[DFT (PBE)] Sc2BN3 [#186]: calculated bandgap = 2.12 eV
[HSE06@PBE] RbYF4 [R-3m]: calculated bandgap = 9.27 eV
[rev-vdW-DF2+U] CsNiCl3 (cesium nickel chloride) [#194]: calculated bandgap = 3.03 eV [measured: optical gap 3.51 eV (powder, diffuse reflectance)]
[DFT (PBE)] Pd2Si3 [#164]: calculated bandgap = 0.00 eV